Calculated properties

optB86b-vdW gives Pb3IF5 (Amm2) a calculated VBM–CBM gap of 2.57 eV.
Experiment gives Au2InTi (Fm-3m) a volume of 17.38 Å³/atom (diffraction). GGA-PBEsol predicts that Au₂InTi (Fm3̄m) has an average volume per atom of 17.6 Å^3/atom.
r2SCAN+U gives rubidium ferrite (RbFeO₂) (Fd3̄m) a theoretical density of 3.78 g/cm³ and a formation energy with respect to competing phases of 82 meV per atom.
GGA-PBE gives AsClHg₃S₄ (P6₃mc) a formation enthalpy of -0.25 eV/atom.
r²SCAN gives InLaPt (P6̄2m) a compression modulus of 94 GPa.
When ErLiO2 (I41/amd) is measured, the volume is 12.53 Å³/atom (diffraction). r²SCAN gives α-ErLiO₂ an average volume per atom of 12.3 Å^3/atom.
r2SCAN+U gives Cr₄FeMgO₈ (F4̄3m) an average volume per atom of 10.5 Å^3/atom.
r²SCAN predicts that CrGaPtV (F4̄3m) has a calculated VBM–CBM gap of 0.00 eV.
the learned potential PET-MAD, at its own relaxed structure and not DFT's predicts that CuF₄Pb (P2₁/c) has an average atomic volume at the MLIP-relaxed geometry of 14.54 Å^3/atom, a formation energy after relaxation with a machine-learned potential only of -2.099 eV/atom and a MLIP E_hull (MLIP-relaxed structure) of 44 meV per atom.
r²SCAN predicts that Ru2VSb (Fm-3m) has a total magnetic moment per atom of 0.00 Bohr magnetons per atom.
r²SCAN predicts that Fe2BeSi2 (I4mm) has a total magnetic moment per atom of 0.00 Bohr magnetons per atom.
r²SCAN gives LiMnCl3 (P1) a theoretical density of 2.72 g/cm³, a formation energy with respect to competing phases of 15 meV per atom and a cohesive energy of the solid of 3.53 eV/atom.
r²SCAN gives BaCdAsF (P4/nmm) a calculated VBM–CBM gap of 1.32 eV.
r²SCAN predicts that LaCeRu4 (F-43m) has an average volume per atom of 18.2 Å^3/atom.
r²SCAN predicts that chalcopyrite BeSiAs2 (I-42d) has a total magnetic moment per atom of 0.00 Bohr magnetons per atom.
r2SCAN+rVV10 predicts that MnCl (P-3m1) has a theoretical density of 3.65 g/cm³ and a cohesive energy of the solid of 3.38 eV/atom.
r²SCAN gives B₂GeV₅ (I4/mcm) a theoretical density of 6.40 g/cm³, a formation energy with respect to competing phases of -27 meV per atom, a cohesive energy of the solid of 5.63 eV/atom and a total density of states (TDOS) at EF of 0.44 per eV per atom.
r2SCAN+rVV10 predicts that Cs5Te3 (I4/m) has a theoretical density of 4.56 g/cm³, a formation energy with respect to competing phases of -13 meV per atom and a cohesive energy of the solid of 2.66 eV/atom.
r2SCAN+D4 predicts that MoTe₃ (Imm2) (remark: the magnetic order is undecided) has a maximum on-site magnetic moment of 0.34 μB, a magnetisation μ0M of 0.00 T, an abs((N_↑ − N_↓)/(N_↑ + N_↓)) at EF of 0.0 % and an energetic preference for ferromagnetism over the lowest-lying alternative ordering of -3 meV per magnetic atom.
GGA-PBE gives B₄EuFe₂Os₂ (P4̄) an average volume per atom of 11.8 Å^3/atom.
As measured, CoAs2 (P21/c) has a band gap of 0.35 eV (thermal gap, approximate). r²SCAN predicts that cobalt diarsenide (CoAs₂) (Fdd2) has a calculated VBM–CBM gap of 0.20 eV.
r2SCAN+rVV10 gives CsCrF5 (Pnma) a formation enthalpy of -3.00 eV/atom.
r2SCAN+U+rVV10 predicts that bismuth nickel oxide (BiNiO₃) (R3c) has a formation enthalpy of -1.15 eV/atom.
r²SCAN predicts that NaNbO₆W (R3) has a total magnetic moment per atom of 0.00 Bohr magnetons per atom.